DFT results

Au2BaGa [R-3m, no. 166] was studied in SevenNet-l3i5 (machine-learned potential), where its heat of formation equals -0.60 eV/atom.

BiF5Sn [C2/c, no. 15] was studied in DFT-PBEsol (remark: doubtful), where its reciprocal of the direction-averaged inverse hole effective mass equals 0.770 m0.

Se2SnZn [R3m, no. 160] was studied in DFT (LDA) (remark: doubtful: the gap is so narrow that the bands may be inverted), where its reciprocal of the direction-averaged inverse hole effective mass equals 0.257 m0.

Within DFT-HSE06, FeCd2Ag [P4/mmm] (+2% biaxial strain in the (001) plane) is found to have a magnetization M of 0.78 Bohr magnetons per atom.

Within r2SCAN+rVV10, O9Sr4Ta2 [P63/m, no. 176] is found to have a volume per atom of 15.5 Å^3/atom.

Within DFT-HSE06, C2GaSnV4 [P-6m2, no. 187] is found to have a C33 of 310.6 GPa, a C44 of 139.6 GPa, a νH of 0.250, a longitudinal sound speed in the polycrystalline material of 6.997 km/s, a shear sound speed (polycrystalline) of 4.042 km/s and a Debye temperature from elastic constants of 578.4 K.

Within DFT-r2SCAN, Al3Ga2InSb6 [P3m1, no. 156] (biaxial ε∥ = -2%, (11-20) plane) is found to have a strain-induced change in total energy of 8.586 meV/atom and a ⟨σ∥⟩ (tension positive) of -2.315 GPa.

BiOSe [I4/mmm, no. 139] was studied in SCAN+rVV10, where its volume per atom equals 20.4 Å^3/atom.

Within DFT-r2SCAN, CdRhNiSn [F-43m] is found to have a volume per atom of 15.8 Å^3/atom.

Within PBEsol+D3(BJ), AlGaTe5 [I-4, no. 82] (remark: doubtful: it includes the strain energy of another functional's geometry) is found to have a ΔH_mix relative to Ga2Te5 (I4/m) and Al2Te5 (I4/m) of 0.718 meV/atom.

Within DFT-HSE06, Au2PtZn4 [R-3m, no. 166] (remark: doubtful: it includes the strain energy of another functional's geometry) is found to have a heat of formation of -0.36 eV/atom.

LaInZnSn [Pmmm] was studied in DFT (LDA), where its DOS within ~0.2 eV of EF equals 0.479 states/eV per atom.

BaMgP2Sr [Cm, no. 8] was studied in vdW-DF3-opt2, where its heat of formation equals -1.07 eV/atom.

Na2ZnSnSTe3 [Cm] was studied in DFT-r2SCAN, where its volume per atom equals 32.8 Å^3/atom.

Within DFT-PBEsol, Br4Rb2Se [I4/mmm, no. 139] (biaxial ε∥ = -1%, (110) plane) is found to have a lowest zone-center optical phonon frequency (negative if imaginary) of 24.95 cm^-1, an orientationally averaged electronic relative permittivity εr,∞ of 3.493 and a zero-frequency electronic refractive index (directional average) of 1.869.

Within DFT-PBEsol, Al3Ge3Ni4Pt2 [I4/mmm, no. 139] is found to have a DOS within ~0.4 eV of EF of 0.394 states/eV per atom.

B1 AlN (biaxial ε∥ = -0.5%, (111) plane) was studied in DFT-r2SCAN, where its strain-induced change in total energy equals 1.094 meV/atom and its ⟨σ∥⟩ (tension positive) equals -3.959 GPa.

K2AcLuSe4 [P2/m] was studied in DFT-PBEsol, where its computed VBM–CBM gap equals 1.97 eV.

Within DFT-HSE06, NiPtV6 [Pm-3, no. 200] (fixed Ta6NiPt cell) is found to have a computed VBM–CBM gap of 0.00 eV.

Within revTPSS, half-Heusler RuTeZr (+1.6% uniaxial deformation along [111]) is found to have a volume per atom of 20.5 Å^3/atom.

InMnPd2 [Fm-3m, no. 225] (pressure: 2.5 GPa) was studied in TPSS, where its volume per atom equals 15.8 Å^3/atom.

MgPb3Se2Te2 [R3m, no. 160] (biaxial ε∥ = -1%, (10-10) plane) was studied in DFT-PBEsol, where its strain-induced change in total energy equals 1.424 meV/atom and its ⟨σ∥⟩ (tension positive) equals -0.796 GPa.

Within DFT-r2SCAN, Ga2O3 [Pbcn, no. 60] (-2% uniaxial deformation along [001]) is found to have a volume per atom of 9.3 Å^3/atom. Experiment gives unstrained Ga2O3 (C2/m) a volume of 10.44 Å³/atom (273 K, diffraction).

InN4Sc2Y [Pmmm, no. 47] ((010) plane strained biaxially by +2.25%, remaining dimensions unchanged) was studied in DFT-r2SCAN, where its computed VBM–CBM gap equals 1.08 eV.

rock-salt InAs [Fm-3m] (-4.5% uniaxial strain along [110], other dimensions held) was studied in DFT-PBEsol (remark: doubtful), where its strain-induced change in total energy equals 19.40 meV/atom.

Within DFT-PBEsol, TiMoGe4 [Cmmm] is found to have an electron-phonon resistivity at 300 K of 17.8 uOhm cm.

AsIn4P3 [Cm, no. 8] was studied in GFN1-xTB (tight binding), where its bulk elastic modulus equals 64 GPa.

CoMnSnTi [F-43m, no. 216] ((001) plane strained biaxially by +3%, remaining dimensions unchanged) was studied in PET-OMat-S (machine-learned potential) (remark: without LO-TO splitting), where its highest-frequency Γ mode without LO–TO splitting equals 233 cm^-1.

Within HSE06+D3(BJ), BaGa2H6 [R3m, no. 160] is found to have a computed minimum direct band gap of 3.384 eV.

LiN9Na2 [C2/m, no. 12] was studied in PBEsol+D3(BJ)-ATM, where its volume per atom equals 12.6 Å^3/atom.

Hg2MgPbS4 [Cm, no. 8] was studied in optB88-vdW (remark: doubtful: it includes the strain energy of another functional's geometry), where its heat of formation equals -0.59 eV/atom.

Within DFT-PBEsol, AgCdGaTe3 [P1, no. 1] (remark: doubtful: it relaxed to a cell whose proportions differ from the given one's by over 8%) is found to have a computed VBM–CBM gap of 0.00 eV.